With GGA-PBEsol, we obtain for CsAsF6 (R-3, #148) (on the lattice of CsSbF6) (remark: doubtful; without LO-TO splitting) a highest zone-center phonon frequency of 628 cm⁻¹.
Calculations on cubic Li3Bi with r²SCAN (remark: without LO-TO splitting) yield a highest zone-center phonon frequency of 315 cm⁻¹.
Calculations on Al2NP (R3m) with BLYP (remark: without LO-TO splitting) yield a highest zone-center phonon frequency of 608 cm⁻¹.
Calculations on LiBaBi (P-62m, #189) (-1% uniaxial strain along [0001]) with GGA-PBE (remark: without LO-TO splitting) yield a highest zone-center phonon frequency of 229 cm⁻¹.
With PBE+U+D3(BJ)-ATM, we obtain for BaSc2TiO6 (R32, #155) (remark: without LO-TO splitting) a highest zone-center phonon frequency of 743 cm⁻¹.
Calculations on Si5GeSb8 (Pm, #6) with PET-OMAD-S (machine-learned potential) (remark: without LO-TO splitting) yield a highest zone-center phonon frequency of 339 cm⁻¹.
With PBE+D3(BJ), we obtain for HAlO2 (Cmc21) (+1.6% biaxial strain in the (010) plane) (remark: without LO-TO splitting) a highest zone-center phonon frequency of 3070 cm⁻¹. Experimentally, unstrained HAlO2 (boehmite, orthorhombic, Cmc21) has a highest zone-centre phonon of 3290 cm⁻¹ (powder, 300 K, FTIR).
With SevenNet-0 (machine-learned potential), we obtain for PbTiO3 (Amm2, #38) (remark: without LO-TO splitting) a highest zone-center phonon frequency of 576 cm⁻¹. Experimentally, PbTiO3 (tetragonal perovskite, P4mm) has a highest zone-centre phonon of 626.8 cm⁻¹ (ceramic, 300 K, unpolarised Raman).
Calculations on Nb2Mo2CAs3 (P3m1, #156) with PET-MAD-S 1.6 (machine-learned potential) (remark: without LO-TO splitting) yield a highest zone-center phonon frequency of 524 cm⁻¹.
Calculations on Ag4SrP2 (R-3m, #166) with MACE-MPA-0 (machine-learned potential) (remark: without LO-TO splitting) yield a highest zone-center phonon frequency of 209 cm⁻¹.
With LDA, we obtain for Ca2BiTaO6 (I4/m, #87) (remark: without LO-TO splitting) a highest zone-center phonon frequency of 823 cm⁻¹.
Calculations on L12 Ni3Si (on the lattice of Ni3Ge) with PET-OMat-S (machine-learned potential) (remark: without LO-TO splitting) yield a highest zone-center phonon frequency of 284 cm⁻¹.
With PET-MAD-S 1.6 (machine-learned potential), we obtain for wurtzite CdS (P6_3mc, #186) (remark: without LO-TO splitting) a highest zone-center phonon frequency of 301 cm⁻¹. As measured, CdS (F-43m) has a highest zone-centre phonon of 246 cm⁻¹ (film, 4.1 nm, 100 K, in situ resonant Raman).
Calculations on CsCl-type BeNi with revTPSS (remark: without LO-TO splitting) yield a highest zone-center phonon frequency of 517 cm⁻¹.
With rigid-ion Morse (force field), we obtain for MgCoTi2O6 (R3, #146) (remark: without LO-TO splitting) a highest zone-center phonon frequency of 793 cm⁻¹.
Calculations on PbTiCl6 (R3, #146) with PET-OMat-S+D3(BJ) (machine-learned potential) (remark: without LO-TO splitting) yield a highest zone-center phonon frequency of 316 cm⁻¹.
With BLYP, we obtain for SrBi2O6 (P-31m, #162) (+3% uniaxial strain along [0001]) (remark: without LO-TO splitting) a highest zone-center phonon frequency of 492 cm⁻¹.
With GGA-PBEsol, we obtain for tetragonal BaCu2S2 (-1% uniaxial strain along [100]) (remark: without LO-TO splitting) a highest zone-center phonon frequency of 303 cm⁻¹.
Calculations on BaFe2Te3 (Cmcm, #63) with PET-OMat-S (machine-learned potential) (remark: without LO-TO splitting) yield a highest zone-center phonon frequency of 237 cm⁻¹.
With LDA, we obtain for ZrSi5N8 (I-4) (remark: without LO-TO splitting) a highest zone-center phonon frequency of 980 cm⁻¹.
Calculations on cubic AlP (-3% uniaxial strain along [110]) with GFN1-xTB (tight binding) (remark: without LO-TO splitting) yield a highest zone-center phonon frequency of 386 cm⁻¹. As measured, unstrained AlP (F-43m) has a zone-centre TO phonon of 54.6 meV (300 K).
Calculations on half-Heusler YPtBi with GGA-PBEsol (remark: without LO-TO splitting) yield a highest zone-center phonon frequency of 164 cm⁻¹.
With r2SCAN+D3(BJ), we obtain for 1T-SnSe2 (P-3m1, #164) (+3.6% shear strain between [1-100] and [0001]) (remark: without LO-TO splitting) a highest zone-center phonon frequency of 251 cm⁻¹.
Calculations on rocksalt BaS (Fm-3m, #225) with MACE-MPA-0 (machine-learned potential) (remark: without LO-TO splitting) yield a highest zone-center phonon frequency of 139 cm⁻¹. Experiment gives BaS (Fm-3m) a highest zone-centre phonon of 150 cm⁻¹ (infrared reflection TO mode).
With PET-OMAD-S+D3(BJ) (machine-learned potential), we obtain for Cs2HgS (Fm-3m, #225) (remark: without LO-TO splitting) a highest zone-center phonon frequency of 117 cm⁻¹.
Calculations on ZrCrN2 (P-6m2) with PET-OMat-S (machine-learned potential) (remark: not the ground state; without LO-TO splitting) yield a highest zone-center phonon frequency of 588 cm⁻¹.
Calculations on MgZnPI (P3m1, #156) with r²SCAN (remark: without LO-TO splitting) yield a highest zone-center phonon frequency of 389 cm⁻¹.
Calculations on Au2PdIn (Pmmm) with PET-OMat-S (machine-learned potential) (remark: without LO-TO splitting) yield a highest zone-center phonon frequency of 147 cm⁻¹.
Calculations on GeSi3 (P-4m2, #115) (+3.6% biaxial strain in the (100) plane, other dimensions held) with GGA-PBE (remark: without LO-TO splitting) yield a highest zone-center phonon frequency of 451 cm⁻¹. In the lab, Si0.75Ge0.25 (diamond-type random alloy, Fd-3m) shows a highest zone-centre phonon of 502 cm⁻¹ (film, 300 K, Raman scattering).
With r²SCAN, we obtain for Ge2SeTe (P4/mmm, #123) (remark: without LO-TO splitting) a highest zone-center phonon frequency of 90 cm⁻¹.
Calculations on RhCo4Ni (Cm, #8) with PET-OMat-S (machine-learned potential) (remark: without LO-TO splitting) yield a highest zone-center phonon frequency of 286 cm⁻¹.
With PET-MAD-S 1.6 (machine-learned potential), we obtain for HfZrN2 (P-6m2, #187) (+2.4% uniaxial strain along [0001]) (remark: without LO-TO splitting) a highest zone-center phonon frequency of 614 cm⁻¹.